Al5Bi2As2Sb (No. 160) / PET-OMAD-S (machine-learned potential) / volume: 28 Å³ per atom
Sr4SeSBr4 (No. 12) / PET-MAD-S 1.6+D3(BJ) (machine-learned potential) / volume: 33 Å³ per atom
BePbSb2 (No. 122) / r2SCAN / volume: 29 Å³ per atom
InBr (No. 63) / rev-vdW-DF2 / volume: 32 Å³ per atom [measured: volume = 32.67 Å³/atom (diffraction)]
Cu2CdSnSeSTe2 (Cm) / PET-OMat-S (machine-learned potential) / volume: 27 Å³ per atom
CdZn3SnO6 (No. 160) / LDA / volume: 12 Å³ per atom
Ta3C2S (No. 194) / r2SCAN / volume: 13 Å³ per atom
BaLaZn2Si2 (No. 164) / rMS-RPBEl / volume: 25 Å³ per atom
MgCd2S2Te (No. 156), under biaxial strain of +3% in the (0001) plane / LDA / volume: 27 Å³ per atom
AuPt (Pmmn) / HSE12s / volume: 16 Å³ per atom
HfO2 (Pca21) / LDA / volume: 11 Å³ per atom [measured: HfO2 (P21/c): volume = 11.53 Å³/atom (diffraction)]
Zr3N2 (R-3m), at 1.5 GPa / SCAN+rVV10 / volume: 14 Å³ per atom
γ-InSe (No. 160), -3% uniaxial strain parallel to [1-100] / CHGNet 0.3.0+D3(BJ) (machine-learned potential) / volume: 29 Å³ per atom
In4GaAsSb4 (No. 160) / PBEsol / volume: 32 Å³ per atom
HfZrMo4 (No. 216) / PBEsol / volume: 18 Å³ per atom
HfTiMoPt (No. 99) / HSE06 / volume: 17 Å³ per atom
InGaPSb (R3m) / mBEEF / volume: 27 Å³ per atom
In2GaN3 (No. 156) / r2SCAN+SOC / volume: 14 Å³ per atom
Pd4Te7Se (No. 156) / PBEsol / volume: 23 Å³ per atom
VAl (P21/m) / SevenNet-0 (machine-learned potential) / volume: 14 Å³ per atom
ScLiZnAl (No. 216) / PBEsol+SOC / volume: 16 Å³ per atom
GaSc2BP4 (No. 6) / PBEsol / volume: 17 Å³ per atom
CuAgCdSiSe2Te2 (No. 1) / LDA / volume: 25 Å³ per atom
ScIn3Te6 (R3) / PBEsol / volume: 31 Å³ per atom